Calculated properties

1. Na2Cd3O4 (sodium cadmium oxide) (Cm, No. 8): HSE06 average volume per atom 16 Å³/atom
2. HfS2 (hafnium(IV) sulfide) (I4/m, No. 87): r2SCAN ρ 5.10 g/cm³, E_coh 5.85 eV per atom [measured: HfS2 (P-3m1): density = 6.03 g/cm³]
3. Ca-Ag-Ga compound Ca2AgGa (Fm-3m, No. 225): isotropic Eliashberg theory in PBEsol superconducting transition temperature from isotropic Eliashberg theory 0.3 K
4. Ca-Cd-In compound CaCdIn6 (Fm-3m, No. 225): r2SCAN average volume per atom 26 Å³/atom
5. Tl2Sb (thallium antimonide) (Pnma, No. 62): r2SCAN ρ 9.17 g/cm³, decomposition energy (negative if stable) 30 meV atom⁻¹, E_coh 2.24 eV per atom, total density of states (TDOS) at EF 0.30 per eV per atom
6. CdSbBr2 (P-3m1, No. 164): r²SCAN+D4 calculated energy band gap 0.9 eV
7. BaRu2Sb2 (barium ruthenium antimonide) (I4/mmm, No. 139), wavelength: 633, thickness: 10: PBEsol minimum plasma frequency over polarization directions 2.50 eV, second-highest principal plasma energy divided by the highest 0.67, R(633 nm) 49 %, −ε′/ε″ (633 nm) 0.00, L* colour parameter 74, a* (+ red, − green) 1
8. TbTe (terbium monotelluride) (P6_3/mmc, No. 194): r2SCAN heat of formation -1.6 eV per atom [measured: TbTe (Fm-3m): formation enthalpy = -340 kJ/mol (powder, 298 K, EMF of concentration cells)]
9. NaBa3Cl7 (sodium barium chloride) (P6_3, No. 173): r²SCAN+rVV10, for one domain at 0 K unsigned longitudinal piezoelectric modulus d in the c direction 8.2 pC/N
10. rocksalt baria (Fm-3m, No. 225): r²SCAN, averaged at 300 K average effective mass of holes 1.05 m0
11. NaHg3 (P63/mmc): r2SCAN net magnetization 0.0 μB per atom
12. P8O19 (Pm): HSE06 calculated energy band gap 6.7 eV
13. YP2O6F (C2, No. 5): LDA, of the electrons alone, at long wavelengths real part of the refractive index 1.636, refractive index anisotropy (Δn) 0.051
14. Y-Pt-Ag compound Y2PtAg (Fm-3m, No. 225): r²SCAN, from the optical spectrum plasma frequency of the conduction electrons 5.22 eV
15. RbSb3O4Cl2 (Amm2, No. 38): r2SCAN average volume per atom 20 Å³/atom
16. LuCo2Ge2 (lutetium cobalt germanide) (I4/mmm, No. 139): PBEsol ρ_max/ρ_min over crystal directions 2.07, phonon-limited resistivity along the most conductive direction at 300 K 11.43 uOhm cm, square-wire resistivity ρ (w = 8 nm, T = 300 K) 20.8 uOhm cm
17. BiGeO2(AsO4) (P1, No. 1): r2SCAN CBM effective mass 1.12 m0
18. LiMg2AlS4 (lithium magnesium aluminum sulfide) (P3m1, No. 156): r2SCAN calculated smallest direct gap 1.99 eV
19. CaY2Zn4Ge2 (P-3m1): r2SCAN net magnetization 0.0 μB per atom
20. Tc-Be compound TcBe2 (Fd-3m, No. 227): r2SCAN net magnetization 0.0 μB per atom
21. LiCrTiS4 (lithium chromium titanium sulfide) (P2/m, No. 10): r²SCAN+rVV10 CBM effective mass 0.57 m0
22. KBiHf2O6 (potassium bismuth hafnium oxide) (Cm, No. 8): r2SCAN heat of formation -2.9 eV per atom
23. MoTeSe (P6_3mc, No. 186): derived from a calculation of effective masses (r²SCAN on HSE06+D3's structure, without spin-orbit coupling) mean intralayer effective mass of holes with the r²SCAN functional 0.79 m0
24. NaBeP (C2/m): HSE06 average volume per atom 19 Å³/atom